DFT results

We ran r2SCAN+rVV10 on HfPtTe4 (space group C2/m, monoclinic) (remark: doubtful: it includes the strain energy of another functional's geometry) and found that its mixing energy relative to PtTe2 and HfTe2 in the P-3m1 structure is 129.2 meV/atom.

When a neutral missing Cl atom in Cs2CoNiCl6 (space group P-3m1, trigonal) (simulation box of 30 atoms) is calculated with GGA-PBE, the net spin magnetisation per cell is 14 μB and the largest local spin magnetic moment μ_spin is 2.483 μB.

When PdAu (space group R-3m, rhombohedral) (biaxial ε_∥ = +1% in (0001) ∥ {111}_cubic) is calculated with GGA-PBEsol, the density of electronic states g(E) within roughly 0.4 eV on either side of the Fermi level is 0.669 states/eV per atom.

We ran r2SCAN meta-GGA on the (100) facet of Si2CGe (space group Pmn21, orthorhombic) (film thickness 10.1 Å) and found that its ionisation energy is 5.08 eV.

When an atomically thin sheet of ZrTeSe is calculated with PET-MAD-S 1.6 (machine-learned potential) (remark: doubtful: the cell and its end members may not have kept one structure), the mixing enthalpy ΔH_mix with respect to ZrTe2 and ZrSe2 in the same 2D structure is 5.996 meV/atom.

When the (100) facet of Co3PdGe4 (space group C2/m, monoclinic) (film thickness 11.6 Å) is calculated with GGA-PBE, the mean NN distance is 2.400 Å, the distance between the top and bottom atomic planes of the slab is 10.36 Å and the smallest interatomic separation is 2.279 Å.

When the (010) facet of W2Mo (space group Fmmm, orthorhombic) (film thickness 4.5 Å) is calculated with GGA-PBEsol, the surface formation energy is 3.30 J/m².

We ran GGA-PBEsol on a neutral Si-on-C antisite in Si7C (space group P-4m2) (32-atom cell) and found that its average outward relaxation of the first-neighbor shell around the defect is 0.294 Å and its largest displacement of a host atom is 0.296 Å.

We ran PBE0@PBE on the (010) facet of HZO (space group P21/m, monoclinic) (film thickness 3.6 Å) and found that its computed min. direct gap is 6.372 eV.

When a neutral missing N atom (site 2 of 2) in Hf2N2ClBr (space group R3m, rhombohedral) (24-atom supercell, elemental reference states) is calculated with vdW-DF-C09 (remark: doubtful: it includes the strain energy of another functional's geometry), the E_f is 4.28 eV.

When Li4GeS3O (space group Cmc21, orthorhombic) is calculated with vdW-DF, the electron effective mass is 1.00 m_e.

We ran GGA-PBEsol on a neutral In-on-Ga antisite in InGaS2 (space group Pmn21) (32-atom cell, from the pure elements) and found that its E_f is 0.17 eV.

We ran PBE+D3 on a neutral missing Te atom (site 4 of 4) in BiSb3Se2Te4 (space group Cm, monoclinic) (30-atom supercell, elemental reference states) (remark: doubtful: it includes the strain energy of another functional's geometry) and found that its E_f is 1.51 eV.

When As substituting for Sn (site 1 of 2) in Ag11CuSn4 (space group Fmm2, orthorhombic) (1 out of 8) is calculated with vdW-DF-cx (remark: doubtful: it includes the strain energy of another functional's geometry), the substitution energy E_sub is 0.44 eV.

We ran GGA-PBEsol on YInScAlO6 (space group R3) and found that its Debye temperature (elastic) is 568.5 K.

We ran GGA-PBEsol on the (11-20) facet of InGaPSb (space group P3m1, trigonal) (film thickness 6.3 Å) and found that its computed min. direct gap is 1.041 eV.

We ran LAK on Ga substituting for Ta (site 2 of 2) in tantalum monocarbide (space group P63mc, hexagonal) (1 out of 16) and found that its density of electronic states g(E) within roughly 0.4 eV on either side of the Fermi level is 0.366 states/eV per atom.

When Ge at a substitutional site in rhombohedral antimony (space group R-3m, rhombohedral) (1 out of 32) is calculated with GGA-PBEsol, the substitution energy E_sub is 0.25 eV.

We ran MACE-MPA-0 (machine-learned potential) on NiFe (space group P4mm, tetragonal) and found that its volume is 11.5 Å³/atom. Experiment gives NiFe (P4/mmm) a volume of 11.49 Å³/atom (diffraction).

We ran GGA-PBE on the (110) facet of TaNbC2 (space group P4/mmm, tetragonal) (film thickness 6.7 Å) (remark: doubtful: it includes the strain energy of another functional's geometry) and found that its surface formation energy is 1.47 J/m².

When Zr4CN (space group Cmmm, orthorhombic) is calculated with GGA-PBE, the density of electronic states g(E) within roughly 0.4 eV on either side of the Fermi level is 0.592 states/eV per atom.

When an atomically thin sheet of B2CTe (space group R3m, rhombohedral) (3 monolayers) is calculated with rVV10 (remark: doubtful), the work function Φ is 4.31 eV.

When Cu substituting for Hg (next to 4 Br) in HgBrI (space group P-4m2, tetragonal) (1 out of 8) is calculated with PBEsol+D3(BJ) (remark: doubtful: the moment doesn't fit the electron count, so bands are partly filled on this k-mesh), the net spin magnetisation per cell is 0.728 μB and the largest local spin magnetic moment μ_spin is 0.277 μB.

When the (110) surface of zinc-blende ZnSe (space group F-43m) (6.1 Å film) is calculated with HSE06 hybrid DFT, the CBM depth below vacuum is 3.42 eV. In experiments on the (110) surface of ZnSe (F-43m), the electron affinity is 4.12 eV ((110) face, photoemission ionisation energy minus band gap).